DFT results

DFT (r2SCAN) run on A15 Mo₃Si finished: atomic volume = 15 Å³ per atom; vs experimental value: volume 14.61 Å³/atom (diffraction)
DFT (r2SCAN) run on D03-ordered Fe₃Al finished: atomic volume = 12 Å³ per atom